Computed values

Sr5YSe6 (C2/m) | r2SCAN+rVV10 | electronic density of states at the Fermi level N(E_F): 0.22 per eV per atom
Ag2ZnO4 (I41/a) | r2SCAN | VB1–VB2 splitting: 0.19 eV
Co-Ni compound Co₃Ni (Pm-3m, no. 221) | r2SCAN | C11: 254 GPa | C12: 193 GPa | C44: 167 GPa
Ti₄W₂In₃C₃ (titanium tungsten indium carbide) (C2/c, no. 15) | r2SCAN | distance between the nearest tungsten and carbon atoms: 2.06 Å | distance between the nearest titanium and carbon atoms: 2.11 Å | distance between the nearest titanium and indium atoms: 2.96 Å
Gd-Ga compound GdGa (Cmcm, no. 63) | r2SCAN | cell volume per atom: 24.4 Å^3/atom
Ti-Ta-Zn compound Ti₅TaZn₄ (P4/mmm, no. 123) | r2SCAN | theoretical electronic band gap: 0.00 eV
La-Ru-Au compound La₂RuAu (P2/m, no. 10) | r2SCAN | ħω_p: 4.17 eV | root mean square (RMS) electron velocity on the Fermi surface: 5.64 ×10⁵ m/s | product of electrical resistivity ρ and carrier mean free path λ: 16.7 ×10⁻¹⁶ Ω m² | smallest intraband plasma frequency: 3.50 eV | maximum plasma frequency: 4.82 eV | ρ × λ (best axis): 12.9 ×10⁻¹⁶ Ω m²
TlF₄ (thallium fluoride) (C2/m, no. 12) | r2SCAN+rVV10 | nearest-neighbour spacing d(F–F): 1.41 Å | distance between the nearest thallium and fluorine atoms: 2.16 Å
La-Rh-Bi compound LaRh₄Bi (F-43m, no. 216) | r2SCAN | electronic density of states at the Fermi level N(E_F): 0.48 per eV per atom
RbAg₂CuBr₄ (rubidium silver copper bromide) (Pmn2₁, no. 31) | r2SCAN+rVV10 | theoretical electronic band gap: 1.03 eV
Y-Ga compound YGa₂ (P6/mmm, no. 191) | r2SCAN | enthalpy of formation: -0.77 eV/atom [experimental value: formation enthalpy = -204.3 kJ/mol, or -0.7058 eV/atom (powder, high-temperature direct synthesis calorimetry)]
MgVBr₄ (magnesium vanadium bromide) (P2/m, no. 10) | r2SCAN+U+rVV10 | average electron effective mass: 5.20 m0
Sr2Ag4ZnSn3 (P-4m2) | r2SCAN | C11: 87.4 GPa | C12: 25.4 GPa | C13: 52.9 GPa | C33: 83.6 GPa | C44: 17.3 GPa | C66: 15.1 GPa
Hf-Au-Ga compound Hf₂AuGa₂ (P4/mbm, no. 127) | r2SCAN | modulus of rigidity: 90.8 GPa | modulus of elasticity in tension: 225 GPa | Poisson's ratio ν: 0.24 | crystallographic density D_x: 12.9 g/cc | modulus of hydrostatic compression: 143 GPa | A_U: 0.20
Zn3In2Te6 (R3) | r2SCAN+rVV10 shifted to the HSE06 gap | ordinary-ray index of refraction at a wavelength of 589 nm: 3.27 | n (E ∥ c, λ = 589 nm): 3.23
La-Ni-Ir-Ga compound La₂NiIr₃Ga₄ (P-4m2, no. 115) | r2SCAN | average La Bader charge: 1.64 e | average Ni Bader charge: -0.29 e | average Ir Bader charge: -1.43 e | average Ga Bader charge: 0.33 e